HSE06 hybrid DFT gives SrMgAu5(100) in I-4m2 (7.1 Å film) a mean density of states in a window of roughly ±0.2 eV centred on E_F of 0.270 states/eV per atom.
r²SCAN+D3(BJ) gives a neutral Cu interstitial in TiSn3S4Se4 in C2 (24-atom cell) a calculated largest energy gap near the Fermi level of 0.339 eV and a calculated highest occupied to lowest unoccupied eigenvalue gap of 0.000 eV.
MACE-MPA-0 (machine-learned potential) predicts that a Mn_Fe center in Zr3Fe in Cmcm (1 in 6) has a substitution energy of 0.34 eV.
r2SCAN meta-GGA gives Mn2Rh6B in Fm-3m a mean density of states in a window of roughly ±0.2 eV centred on E_F of 0.955 states/eV per atom, a spin polarisation in the vicinity of the Fermi level of 31.66 % and a highest spin magnetic moment among all atomic sites of 4.149 Bohr magnetons.
AK13 gives Cu2In2S3Te in C2 (remark: doubtful) a mean high-frequency relative permittivity of 8.111 and a static refractive index n(0) averaged over directions of 2.848.
DFT (PBEsol) predicts that HgZn2CdS4 in Pm has a bulk modulus B_0 of 67 GPa.
HSE06 hybrid DFT predicts that RbLi2Br2Cl in Imm2 has a mass density of 3.092 g/cc, a mean nearest-neighbour (NN) spacing of 2.667 Å, a Cl–neighbour distance averaged over the 2 closest atoms of 2.474 Å and a Br–neighbour distance averaged over the 2 closest atoms of 2.556 Å.
HSE06 hybrid DFT gives a neutral P-on-Sb antisite (site 2 of 2) in Al7P2As3Sb2 in R3m (56-atom cell) a calculated largest energy gap near the Fermi level of 1.029 eV and a calculated highest occupied to lowest unoccupied eigenvalue gap of 1.029 eV.
DFT (PBEsol) predicts that K2IrCl2Br4(001) in C2/m (11.7 Å film) has a calculated band gap of 0.00 eV.
r2SCAN meta-GGA predicts that Au substituting for Mo (11-fold site) in Mo3Al8 in C2/m (16.7% Au) has an a of 9.143 Å, a b-axis lattice constant of 3.645 Å, a c lattice constant of 10.19 Å and a ΔV/V (per-atom volumes) of 1.149 %.
HSE06 hybrid DFT predicts that GdNbO4 in C2/c has a calculated largest energy gap near the Fermi level of 5.058 eV, a calculated highest occupied to lowest unoccupied eigenvalue gap of 5.058 eV and a highest spin magnetic moment among all atomic sites of 6.843 Bohr magnetons. As measured, it has a band gap of 4.93 eV (monoclinic fergusonite, powder, UV-vis diffuse reflectance).
PBEsol+DMFT predicts that CaMnSb2(100) in P4/nmm (4.3 Å film) (remark: not the ground state) has a largest paramagnetic-state d-shell local moment at long times of 3.670 Bohr magnetons and a largest unscreened (instantaneous) d-shell local moment of 3.785 Bohr magnetons.
EV93 gives a Mg_In center in InAlB2P4 in Pmm2 (1 in 4) a calculated highest occupied to lowest unoccupied eigenvalue gap of 0.000 eV.
HSE12 predicts that a neutral Cu interstitial in Co4B6O13 in I-43m (46-atom cell) (remark: not the ground state) has a calculated largest energy gap near the Fermi level of 2.903 eV, a calculated highest occupied to lowest unoccupied eigenvalue gap of 2.903 eV, a total magnetization of the cell of 23 Bohr magnetons and a highest spin magnetic moment among all atomic sites of 2.645 Bohr magnetons.
HSE06 hybrid DFT gives Cu2ZnGeS2Te2 in P1 an a of 5.667 Å, a b-axis lattice constant of 5.673 Å, a c lattice constant of 6.914 Å, a mass density of 5.309 g/cc, a mean nearest-neighbour (NN) spacing of 2.379 Å and a Te–neighbour distance averaged over the 4 closest atoms of 2.612 Å.
PBEsol+DMFT predicts that Zr4VCN4(110) in I4mm (4.5 Å film) has a largest paramagnetic-state d-shell local moment at long times of 1.277 Bohr magnetons, a largest unscreened (instantaneous) d-shell local moment of 2.137 Bohr magnetons and a quasi-particle mass in units of the bare band mass of 1.740.